Ag₂CuCa₅ [Pbam]
functional: DFT-r2SCAN
principal EFG component V_zz at the Cu site: -3.21 ×10²¹ V/m²
quadrupole asymmetry parameter for copper: 0.06
magnitude of the Cu quadrupole coupling constant: 17.1 MHz
highest Cu NQR frequency: 8.55 MHz
principal EFG component V_zz at the Ag site: -1.28 ×10²¹ V/m²
quadrupole asymmetry parameter for silver: 0.15

TlHgAuTe2 [P2/c]
functional: r²SCAN+rVV10
calculated fundamental gap including spin–orbit effects: 0.00 eV

TiNbS4 [P2/m]
functional: r²SCAN+rVV10
remark: metallic, and in good metals electrons carry most of the heat
Pugh's ratio B/G: 1.85
compressional wave velocity: 4.51 km s⁻¹
transverse sound velocity: 2.53 km s⁻¹
Debye velocity: 2.81 km s⁻¹
Debye temperature: 309 K
minimum lattice thermal conductivity κ_min: 0.73 W/(m K)

AgSrIO₆ [P312]
functional: DFT-r2SCAN
electron density-of-states effective mass: 8.3 m0
conduction-band effective DOS at 300 K: 6e+20 cm⁻³
spacing of the two lowest conduction bands in the spin channel of the CBM: 0.24 eV
m_h: 9.8 m0
m_dh*: 13 m0
effective valence band density of states (300 K): 1.2e+21 cm⁻³

AuMgLaTe₃ [P2₁/m]
functional: r²SCAN+rVV10
band-gap shift per unit pressure: -69.0 meV/GPa
calculated band gap volume deformation potential: 2.89 eV
calculated V(∂E_g^dir/∂V): 2.91 eV
K: 41.9 GPa

Sr2NCl3 [C2/m]
functional: DFT-HSE06
calculated energy band gap: 2.08 eV

Cu₃Pt₁₂Cr [P4/mmm]
functional: DFT-r2SCAN
Fermi-level density of states: 0.91 per eV per atom

Bi₃Ag₄GeTe₈ [R3̄m]
functional: r²SCAN+rVV10
unscreened intraband plasma energy: 2.60 eV
lowest principal unscreened plasma frequency: 2.48 eV
lowest plasmon energy: 15.20 eV
solar absorptance α_s (opaque): 39 %
visible light transmittance of a 10 nm film: 6 %
width of the energy range where the principal components of Re ε differ in sign: 0.00 eV

Ni4GeSi3 [P21/m]
functional: DFT-r2SCAN
silicon 3p occupation number per atom: 2.9
centroid of the occupied Si 3p PDOS (E_F = 0): -4.64 eV

CoCr₃As₄ [P2/m]
functional: DFT-r2SCAN
d ln M/d ln V: 1.03
K: 110 GPa

RuTlH₂F₈ [C2/m]
functional: r²SCAN+rVV10
m_e*: 25.00 m0

RuCs₃Br₇ [P4/mbm]
functional: r²SCAN+rVV10
volume per atom: 36.3 Å³ per atom

Ni₂MgSi₂ [I4/mmm]
functional: DFT-r2SCAN
ε_2^inter(0.5 eV): 44
ε_2^inter(0.75 eV): 44
ε_2^inter(1 eV): 38
ε_2^inter(1.25 eV): 40
ε_2^inter(1.5 eV): 28
ε_2^inter(2 eV): 13

Bi₂Sc₂Ba₂As [I4/mmm]
functional: r²SCAN+rVV10
σ_abs/V for a small spherical nanoparticle in water at λ = 400–700 nm: 13 μm²/μm³
σ_abs/V for a small spherical nanoparticle in water at λ = 700–1350 nm: 5.2 μm²/μm³

CsPuF4 [Pnma]
functional: r²SCAN+U
formation enthalpy: -3.79 eV/atom

MnZn3 [I4/mmm]
functional: DFT-r2SCAN
volume per atom: 13.9 Å³ per atom
measured: MnZn3 (Pm-3m): volume = 14.38 Å³/atom (diffraction)

C₈H₂Br₄S₂ [C2/c]
functional: r²SCAN+rVV10 shifted to the HSE06 gap
long-wavelength limit of the optical refractive index n_∞: 2.01
high-frequency dielectric constant ε_∞: 4.05
index of refraction at 589 nm: 2.11
Δn (long-wavelength limit): 0.486
Δn at 589 nm: 0.597
Abbe's number: 13

RhMg₁₃ [C2/m]
functional: DFT-r2SCAN
color coordinate L*: 92
CIELAB a*: 0.00
b*: 0.00
CIE 1976 a,b chroma: 0.00

Ca3Ag(CO3)4 [C2]
functional: DFT-r2SCAN
nearest-neighbour C–O distance: 1.27 Å
nearest-neighbour Ca–O distance: 2.30 Å
nearest-neighbour Ag–O distance: 2.38 Å

Mg2TiRh5B2 [P4/mbm]
functional: DFT-r2SCAN
σ_abs/V for a small spherical nanoparticle in water at λ = 400–700 nm: 12 μm²/μm³
σ_abs/V for a small spherical nanoparticle in water at λ = 700–1350 nm: 6.5 μm²/μm³

BaSeF [C2/m]
functional: r²SCAN+rVV10
barium 5p occupation number per atom: 6.0
barium 5p band centre (filled states only, valence band top at zero): -12.01 eV
selenium 4p occupation number per atom: 4.7
selenium 4p band centre (filled states only, valence band top at zero): -1.80 eV
fluorine 2p occupation number per atom: 5.7
fluorine 2p band centre (filled states only, valence band top at zero): -4.49 eV

C₄H₈Br₂CdO₄Pb₂ [P1̄]
functional: r²SCAN+rVV10
elastic modulus c24: -3.1 GPa
elastic modulus c25: 0.4 GPa
elastic modulus c26: 1.8 GPa
elastic modulus c34: 6.7 GPa
elastic modulus c35: -0.2 GPa
elastic modulus c36: 1.4 GPa

AlBiS [C2/m]
functional: r²SCAN+rVV10
elastic modulus c44: 2.1 GPa
elastic modulus c55: 8.7 GPa
elastic modulus c66: 8.5 GPa
elastic modulus c15: -8.0 GPa
elastic modulus c25: 0.7 GPa
elastic modulus c35: 3.4 GPa

Ca₄SrS₅ [C2/m]
functional: DFT-r2SCAN
electron density-of-states effective mass: 1.1 m0
conduction-band effective DOS at 300 K: 2.7e+19 cm⁻³
energy separation between the two lowest conduction bands: 1.18 eV
m_h: 0.91 m0
m_dh*: 1.7 m0
effective valence band density of states (300 K): 5.6e+19 cm⁻³

Tl2AgCuF8 [P-1]
functional: DFT-r2SCAN
volume per atom: 14.3 Å³ per atom

Fe6Zn2Ga [C2/m]
functional: DFT-r2SCAN
mean Fe Bader volume: 12.2 Å3
mean Zn Bader volume: 12.4 Å3
mean Ga Bader volume: 13.5 Å3

HgCuAgSiSe₄ [I4̄]
functional: DFT-r2SCAN
shear modulus G: 19.0 GPa
tensile modulus: 51.5 GPa
Poisson's ratio (μ): 0.36
density: 6.17 g cm⁻³
K: 59.9 GPa
A^U: 0.79

RuNb₂Ta [P4/mmm]
functional: DFT-r2SCAN
real permittivity ε′ at 633 nm: -2.8
imaginary part of the dielectric function at 633 nm: 26

TiPaCrO₆ [P3̄1c]
functional: r²SCAN+U
m_e*: 3.00 m0

AlCuAu₂ [I4̄m2]
functional: DFT-r2SCAN
gold 5d occupation number per atom: 9.7
centroid of the occupied Au 5d PDOS (E_F = 0): -5.39 eV
copper 3d occupation number per atom: 9.8
centroid of the occupied Cu 3d PDOS (E_F = 0): -2.81 eV
aluminum 3p occupation number per atom: 2.5
centroid of the occupied Al 3p PDOS (E_F = 0): -4.51 eV

Ca2NiIrN2 [Pmmm]
functional: DFT-r2SCAN
nickel 3d occupation number per atom: 8.7
centroid of the occupied Ni 3d PDOS (E_F = 0): -2.15 eV
iridium 5d occupation number per atom: 7.7
centroid of the occupied Ir 5d PDOS (E_F = 0): -2.73 eV
nitrogen 2p occupation number per atom: 4.4
centroid of the occupied N 2p PDOS (E_F = 0): -4.67 eV

BiRh₂Sc [Fm3̄m]
functional: DFT-r2SCAN
R(450 nm): 51 %
R(550 nm): 44 %
R(633 nm): 45 %
R(650 nm): 46 %